Simulation summary

C40 vanadium disilicide, (112̄0)-plane biaxial strain: +2% / LDA / volume 12.7 Å³ per atom [experimental value: unstrained VSi2 (P6422): volume = 12.82 Å³/atom (diffraction)]